Cu5In (space group P-62m), (10-10) surface, 11.9 Å film / HISS / computed band gap 0.0 eV
Co3Cr (space group P6_3/mmc, No. 194), (0001) surface plane, 7.8 Å film / DFT (LDA) (remark: doubtful) / computed band gap 0.0 eV
CuRh3Ti2, (10-10) surface slab, about 7 Å thick ({211} on the underlying cubic axes) / DFT-r2SCAN / computed band gap 0.0 eV
Al7Ag (space group R-3m, No. 166) / DFT-PBEsol / computed band gap 0.0 eV
ZnCd4Se5 (space group R3m, No. 160), (11-20) surface plane, 4.2 Å film / r2SCAN+D3(BJ) / computed band gap 2.4 eV
YFrO2 (space group P6_3/mmc, No. 194), (11-20) surface plane, 8.9 Å film / BEEF-vdW / computed band gap 1.2 eV
AlGa3P2As2 (space group Pm, No. 6) / PBEsol+D3(BJ) / computed band gap 1.0 eV
SrAl2Te4 (space group I422), (100) surface, 16.4 Å film / DFT-r2SCAN / computed band gap 2.1 eV
Cu2BaSi (space group Pmmn, No. 59), (010) surface plane, 13.1 Å film / DFT-r2SCAN / computed band gap 0.0 eV
SnBr2 (tin(II) bromide) (space group P-3m1, No. 164), isolated sheet, 2 layers / DFT-HSE06 / computed band gap 2.8 eV; vs experiment: bulk SnBr2 (Pnma): band gap 3.5 eV (single crystal, 300 K, optical absorption)
In2S3 (indium sulfide) (space group Fddd, No. 70), (010) surface plane, 8.0 Å film / DFT-HSE06 (remark: doubtful: this method may have relaxed the cell to another structure than the given one) / computed band gap 2.3 eV; vs experiment: bulk In2S3 (I41/amd): band gap 2.12 eV (powder, optical characterisation)
InCu3Se4 (space group I-42m, No. 121), (100) surface plane, 8.4 Å film / DFT-HSE06 / computed band gap 0.0 eV
Ba4MgZnBi4 (space group I222) / PBE0 / computed band gap 1.5 eV
SrAlSiH, (11-20) film, about 8 Å thick, with F for the outermost H / DFT-PBEsol / computed band gap 0.8 eV
NiCu5Sb2 (space group I4/mmm, No. 139) / DFT-PBEsol / computed band gap 0.0 eV
In2Ti6O (space group P-3m1, No. 164), (10-10) surface plane, 10.2 Å film / PBEsol+DMFT / computed band gap 0.0 eV
Mn8N (space group Fm-3m, No. 225) / DFT-PBEsol (remark: doubtful) / computed band gap 0.0 eV
Sb2S2Te (space group R3m, No. 160), isolated sheet, 1 layer / rVV10 / computed band gap 0.9 eV
TlHg (space group Pm-3m, No. 221), (110) surface plane, 8.0 Å film / HSE03+SOC / computed band gap 0.0 eV
HfScMg, (100) surface slab, about 8 Å thick, with Ag for the outermost Mg / DFT-HSE06 / computed band gap 0.0 eV
bowieite (rhodium(III) sulfide), (010) surface plane, 6.0 Å film / HISS / computed band gap 0.8 eV; vs experiment: bulk Rh2S3 (Pbcn): band gap 0.8 eV (300 K, thermal activation)
HfN (hafnium nitride), (11-20) surface slab, about 8 Å thick, with Ti for the outermost Hf / DFT-HSE06 / computed band gap 0.0 eV
Ag3La5 (space group P4/mmm, No. 123), (110) surface plane, 10.6 Å film / vdW-DF2 / computed band gap 0.0 eV
GaNi2Sc4Ge4 (space group C2/m, No. 12) / DFT-HSE06 / computed band gap 0.0 eV
SnNa2GeF4Br2 (space group Pm, No. 6) / TASK / computed band gap 4.7 eV
ErTiGe, (001) film, about 8 Å thick, with La for the outermost Er / PBEsol+U+SOC / computed band gap 0.0 eV
PbClI (space group P4/nmm, No. 129), (100) surface plane, 9.5 Å film / HISS+SOC / computed band gap 2.9 eV
HfZrS2Se2 (space group C2/m), sheet, 5 layers / SCAN+rVV10 / computed band gap 1.0 eV
scheelite-type barium tungstate / TASK / computed band gap 5.7 eV
Hf2Pt2S3Se5 (space group Cm), sheet, 2 layers / r2SCAN+D3(BJ) / computed band gap 0.7 eV
FeV3Nb2 (space group P6_3/mmc, No. 194) / OFR2 / computed band gap 0.0 eV
HgZnBa3P4 (space group Cm, No. 8) / DFT-HSE06 / computed band gap 0.2 eV